First-principles data

Rb2Pd3Se4 in Fddd by DFT-PBEsol -> a-axis length 6.344 Å, lattice constant b 11.07 Å, lattice constant c 27.02 Å, D_calc 5.643 g cm⁻³, mean nearest-neighbor separation 2.708 Å [expt.: a = 6.353, b = 11.076, c = 27.092 Å (powder X-ray diffraction, on the paper's own axes)]
orthorhombic ordered In₀.₅Ga₀.₅ in Aem2, -1.2% uniaxial strain parallel to [001] by DFT-r2SCAN -> a-axis length 9.777 Å, lattice constant b 4.928 Å, lattice constant c 7.946 Å, D_calc 6.404 g cm⁻³, mean nearest-neighbor separation 2.678 Å, minimum first-shell distance around In 2.805 Å
monoclinic ordered Ga₀.₂₅Al₀.₇₅ in C2/m, (001) in-plane biaxial strain of +3% by DFT-PBE -> a-axis length 9.918 Å, lattice constant b 3.024 Å, lattice constant c 4.797 Å, D_calc 3.550 g cm⁻³, mean nearest-neighbor separation 2.831 Å, minimum first-shell distance around Al 2.826 Å
orthorhombic NaMnGeO₄ in Cmcm by PBE+U -> a-axis length 5.636 Å, lattice constant b 8.672 Å, lattice constant c 6.858 Å
tetragonal TiVO₄ in P-42₁m, -1% uniaxial strain parallel to [001] by DFT-PBEsol -> a-axis length 4.573 Å, lattice constant c 5.706 Å, D_calc 4.532 g cm⁻³, mean nearest-neighbor separation 1.891 Å, minimum first-shell distance around V 1.867 Å, longest V bond length in the first coordination shell 1.938 Å
monoclinic Hf₆CN₃ in Pm, (100) in-plane biaxial strain of -0.75% by DFT-r2SCAN -> a-axis length 5.594 Å, lattice constant b 3.197 Å, lattice constant c 7.939 Å, D_calc 13.52 g cm⁻³, mean nearest-neighbor separation 2.254 Å, minimum first-shell distance around Hf 2.249 Å
tetragonal LaPdGa₆ in P4/mmm by DFT-PBE -> a-axis length 4.432 Å, lattice constant c 7.998 Å, D_calc 7.016 g cm⁻³, mean nearest-neighbor separation 2.656 Å [expt.: a = 4.376, c = 7.923 Å (single crystal, single-crystal X-ray diffraction)]
MgBrI in P3m1, +1.6% uniaxial strain along [11-20] by PBE+D3(BJ) -> a-axis length 3.986 Å, lattice constant c 6.505 Å, D_calc 4.246 g cm⁻³, mean nearest-neighbor separation 2.758 Å, minimum first-shell distance around I 2.870 Å, longest I bond length in the first coordination shell 2.890 Å
tetragonal TbNi₄B₄ in P4₂/n by DFT-PBE -> a-axis length 7.081 Å, lattice constant c 3.779 Å
monoclinic Ag₂PbO₂ in C2/c, (001) in-plane biaxial strain of -1.5% by DFT-PBE -> a-axis length 8.666 Å, lattice constant b 8.992 Å, lattice constant c 6.211 Å, D_calc 8.224 g cm⁻³, mean nearest-neighbor separation 2.139 Å, minimum first-shell distance around Pb 2.274 Å [expt.: Ag2PbO2 (C2/c): b = 8.704 Å (crystal structure refinement, on the paper's own axes)]
Bi3V3N8 in Pm, -2.4% uniaxial strain along [100] by DFT-PBE -> a-axis length 7.838 Å, lattice constant b 3.337 Å, lattice constant c 9.266 Å, D_calc 6.161 g cm⁻³, mean nearest-neighbor separation 1.921 Å, minimum first-shell distance around Bi 2.210 Å
monoclinic Ti₇NiSi₈ in Cm, (100) in-plane biaxial strain of -0.8% by DFT-PBEsol -> a-axis length 9.886 Å, lattice constant b 7.174 Å, lattice constant c 8.003 Å, D_calc 4.540 g cm⁻³, mean nearest-neighbor separation 2.438 Å, minimum first-shell distance around Si 2.356 Å
Sn₄S₄Te₃Se, 2D form by DFT-PBEsol -> a-axis length 7.594 Å, mean nearest-neighbor separation 2.686 Å, vertical height h between the lowest and highest atoms 3.309 Å, minimum first-shell distance around Se 2.693 Å, longest Se bond length in the first coordination shell 2.693 Å
orthorhombic HfSn₂SiO₈ in Cmm2 by DFT-PBEsol -> a-axis length 6.555 Å, lattice constant b 6.570 Å, lattice constant c 6.173 Å, D_calc 7.145 g cm⁻³, mean nearest-neighbor separation 1.909 Å, minimum first-shell distance around Si 1.817 Å
monoclinic Sn₃PtS₆Se₂ in Cm, pressure: 3 GPa by r²SCAN+D3(BJ) -> a-axis length 22.83 Å, lattice constant b 3.642 Å, lattice constant c 6.295 Å, D_calc 5.939 g cm⁻³, mean nearest-neighbor separation 2.503 Å, minimum first-shell distance around Sn 2.533 Å
orthorhombic Ti₂CSi in Pmmn, pressure: 12 GPa by DFT-PBE -> a-axis length 2.938 Å, lattice constant b 4.701 Å, lattice constant c 7.186 Å, D_calc 4.545 g cm⁻³, mean nearest-neighbor separation 2.150 Å, mean radius of the first coordination shell around the titanium site 2.155 Å
trigonal PtSSe in P3m1, P3m1 chemical order, 25% hetero-pairs by PBE+D3(BJ) -> a-axis length 3.638 Å, lattice constant c 10.33 Å, D_calc 8.585 g cm⁻³, mean nearest-neighbor separation 2.454 Å
orthorhombic BaTiO₃ in Amm2, (010) in-plane biaxial strain of -1.5% by DFT-PBEsol -> a-axis length 3.895 Å, lattice constant b 5.695 Å, lattice constant c 5.587 Å, D_calc 6.248 g cm⁻³, mean nearest-neighbor separation 2.066 Å, minimum first-shell distance around Ba 2.720 Å [expt.: BaTiO3 (Amm2): a = 3.99, b = 5.669, c = 5.682 Å (diffraction, on the paper's own axes); unstrained BaTiO3 (phase not stated): density 6.017 g/cm³ (annealed commercial powder, X-ray diffraction)]
orthorhombic PbPdO₂ in Imma, +1.5% uniaxial strain parallel to [001] by DFT-PBE -> a-axis length 5.510 Å, lattice constant b 9.523 Å, lattice constant c 4.847 Å, D_calc 9.025 g cm⁻³, mean nearest-neighbor separation 2.141 Å, minimum first-shell distance around O 2.061 Å [expt.: PbPdO2 (Imma): a = 5.46 Å (powder XRD, on the paper's own axes)]
W3MoGeSi7 in Amm2, +1.5% biaxial strain in the (010) plane by DFT-r2SCAN -> a-axis length 3.273 Å, lattice constant b 6.410 Å, lattice constant c 15.94 Å, D_calc 9.105 g cm⁻³, mean nearest-neighbor separation 2.616 Å, minimum first-shell distance around Ge 2.655 Å
monoclinic CuCo₂AlO₄ in C2/m, (001) in-plane biaxial strain of +1.5% by DFT-PBEsol -> a-axis length 11.68 Å, lattice constant b 2.880 Å, lattice constant c 4.825 Å, D_calc 5.647 g cm⁻³, mean nearest-neighbor separation 1.889 Å, minimum first-shell distance around Al 1.884 Å
SnPtS₄, 2D form, uniaxial strain εxx = +2%, x ∥ shortest lattice vector by DFT-r2SCAN -> a-axis length 3.679 Å, lattice constant b 6.204 Å, mean nearest-neighbor separation 2.429 Å, vertical height h between the lowest and highest atoms 2.782 Å, minimum first-shell distance around Pt 2.397 Å, longest Pt bond length in the first coordination shell 2.414 Å
hexagonal YPt₅ in P6/mmm by DFT-PBEsol -> a-axis length 5.275 Å, lattice constant c 4.407 Å, D_calc 16.64 g cm⁻³, mean nearest-neighbor separation 2.719 Å
monoclinic In₆N₅P in Cm by DFT-r2SCAN -> a-axis length 13.46 Å, lattice constant b 3.641 Å, lattice constant c 8.665 Å, D_calc 6.399 g cm⁻³, mean nearest-neighbor separation 2.197 Å, lattice parameter β (conventional cell) 105.0 deg
B20 CoSi in P213 by DFT-PBE -> a-axis length 4.429 Å, D_calc 6.651 g cm⁻³, mean nearest-neighbor separation 2.316 Å, minimum pair distance r_min around Co sites 2.316 Å [expt.: a = 4.438 Å (cubic chiral CoSi (B20)), density 6.65 g/cm³ (cubic)]
monoclinic LaCu₂InO₄ in C2/m, (001) in-plane biaxial strain of +2% by DFT-PBE -> a-axis length 11.93 Å, lattice constant b 3.716 Å, lattice constant c 6.147 Å, D_calc 5.552 g cm⁻³, mean nearest-neighbor separation 1.958 Å, minimum first-shell distance around In 2.191 Å
rhombohedral SrSc₂NbO₆ in R32, pressure: 3 GPa by DFT-PBEsol -> a-axis length 5.600 Å, lattice constant c 13.49 Å, D_calc 4.981 g cm⁻³, mean nearest-neighbor separation 1.996 Å, minimum first-shell distance around Sc 1.980 Å, longest Sc bond length in the first coordination shell 2.195 Å
trigonal PbGe₂C in P3m1 by r²SCAN+rVV10 -> a-axis length 3.225 Å, lattice constant c 8.532 Å, D_calc 7.876 g cm⁻³, mean nearest-neighbor separation 2.227 Å, minimum first-shell distance around Pb 2.450 Å, longest Pb bond length in the first coordination shell 2.450 Å
trigonal ZrTaNb₂N₄ in P3m1, (0001) in-plane biaxial strain of +1.2% by DFT-r2SCAN -> a-axis length 3.045 Å, lattice constant c 11.11 Å, D_calc 9.566 g cm⁻³, mean nearest-neighbor separation 2.221 Å, minimum first-shell distance around N 2.195 Å, longest N bond length in the first coordination shell 2.293 Å
hexagonal-diamond Ge in P6₃/mmc, (0001) in-plane biaxial strain of -2.4% by DFT-PBEsol -> a-axis length 3.910 Å, lattice constant c 6.663 Å, D_calc 5.469 g cm⁻³, mean nearest-neighbor separation 2.419 Å, minimum first-shell distance around Ge 2.419 Å, longest Ge bond length in the first coordination shell 2.462 Å [expt.: Ge (P63/mmc): a = 3.986, c = 6.577 Å (nanostructure, synchrotron X-ray diffraction); unstrained Ge (diamond cubic, Fd-3m): density 5.323 g/cm³ (293 K)]
cubic Sr₂ZrFeO₆ in Fm-3m by DFT-PBE -> a-axis length 7.940 Å, D_calc 5.550 g cm⁻³, mean nearest-neighbor separation 2.096 Å
Na10EuSn12 in I-43m by PBE+U -> a-axis length 11.33 Å [expt.: a = 11.219 Å (diffraction)]